Simulation summary

Within HSE06, SnC (space group P42/mnm) (-0.5% uniaxial strain along [001]) (remark: doubtful: the pseudopotential, basis or grid may have caused an error) is found to have a calculated band gap of 2.6 eV.
rubidium bisulfide (space group Cmcm) ((001) in-plane biaxial strain of +2%, no out-of-plane cell relaxation) was studied in PBEsol, where its calculated band gap equals 2.9 eV.
hafnium monosilicide (space group F4̄3m) was studied in r²SCAN, where its calculated band gap equals 0.3 eV.
Measurements on HfIrGe (Pnma) find a band gap of 0 eV (a metal, no gap). HfIrGe (space group P6̄m2) was studied in HSE06, where its calculated band gap equals 0.0 eV.
Ti₃Co₂Ir₃ (space group P6̄2m) was studied in SG4, where its calculated band gap equals 0.0 eV.
Within DD-RSH-CAM+SOC, Cs3RbAs4H4 (space group P1) is found to have a calculated band gap of 1.8 eV.
Sr₂ScNbO₆ (space group C2/m) ([001]–[010] shear strain: +1.2%) was studied in TASK, where its calculated band gap equals 4.0 eV.
Within r2SCAN+rVV10, ReNi8 (space group I4/mmm) is found to have a calculated band gap of 0.0 eV.
Y₂H₂SeS₃ (space group Pm) (+0.75% uniaxial deformation along [010]) was studied in HSE06+D3(BJ), where its calculated band gap equals 2.8 eV.
Ga₃AlAs₂P₂ (space group Pmm2) was studied in SCAN+rVV10, where its calculated band gap equals 1.4 eV.
Zr₄TiMoN₆ (space group P3m1) was studied in HSE06, where its calculated band gap equals 0.0 eV.
Experimentally, ZnTe (P63mc) has a band gap of 2.3 eV (nanostructure, micro-photoluminescence of single nanowires at room temperature). Within LDA, hexagonal zinc telluride (space group P6₃mc) (-1.5% uniaxial deformation along [112̄0]) is found to have a calculated band gap of 1.3 eV.
Sn₂TaS₃Te₃ (space group P3m1) was studied in r2SCAN+rVV10, where its calculated band gap equals 0.0 eV.
In the lab, unstrained SiO2 (quartz, P3121) shows a band gap of 9.0 eV (approximate). Within PBEsol+D3, SiO2 (space group Ibam) (-1.2% uniaxial strain along [100]) is found to have a calculated band gap of 5.8 eV.
Within HSE06, Hf₂ZrS₆ (space group Cm) (uniaxial strain ∥ [100]: +2%, transverse dimensions constant) is found to have a calculated band gap of 1.8 eV.
GaBNAs (space group P6̄m2) (under 0.5 GPa) was studied in rev-vdW-DF2 (remark: doubtful: two programs disagree under rev-vdW-DF2), where its calculated band gap equals 0.0 eV.
AuNiO2 (space group R-3m) was studied in WC, where its calculated band gap equals 0.0 eV.
Ag₂ZnSiTe₄ (space group I4̄2m) was studied in PBEsol+SOC (remark: doubtful: the gap is so narrow that the bands may be crossed or inverted), where its calculated band gap equals 0.0 eV.
FrAgCu2Se2 (space group C2/m) was studied in PBEsol, where its calculated band gap equals 1.5 eV.
BeCN2 (space group I-4m2) (+2% uniaxial strain along [001]) was studied in PBEsol, where its calculated band gap equals 3.5 eV.
As measured, Al0.5In0.5P (alloy, F-43m) has a smallest direct gap of 2.69 eV (film, 5 K). Within SCAN+rVV10, CuPt-type InAlP₂ (-2% (0001) biaxial strain) is found to have a calculated band gap of 1.4 eV.
Within r²SCAN, In₄Sn (space group C2/m) (+1.5% (001) biaxial strain) is found to have a calculated band gap of 0.0 eV.
Pd6AgAu3In2 (space group Cm) was studied in r²SCAN, where its calculated band gap equals 0.0 eV.
Within HSE06, TiAuZn₄ (space group P6/mmm) (at the lattice parameters of ZrAuZn₄) is found to have a calculated band gap of 0.0 eV.
Na₂ScO₆Br (space group R3̄) (at the lattice parameters of Na₂ScO₆I) was studied in HSE06, where its calculated band gap equals 2.5 eV.
SiSn (space group P6₃mc) was studied in HSE12, where its calculated band gap equals 1.2 eV.
Experiment gives GaP (zincblende, F-43m) a band gap of 2.27 eV (300 K). gallium monophosphide (space group I4mm) was studied in HISS, where its calculated band gap equals 0.0 eV.
PdNiF₆ (space group R3̄) ([0001]–[112̄0] shear strain: +2.25%) was studied in HSE06 (remark: doubtful: the k-points may have missed a band edge, or a crossing of bands), where its calculated band gap equals 3.6 eV.
Within DD-RSH-CAM, MgCdTe₂ (space group I4̄2d) is found to have a calculated band gap of 2.8 eV.
Within HSE06, W3Rh5 (space group Amm2) is found to have a calculated band gap of 0.0 eV.
Within B3LYP, Ga2AlB2P5 (space group Cm) is found to have a calculated band gap of 2.0 eV.
PtPdSe₄ (space group P2₁/c) (+4.5% (001) biaxial strain) was studied in HSE06, where its calculated band gap equals 0.0 eV.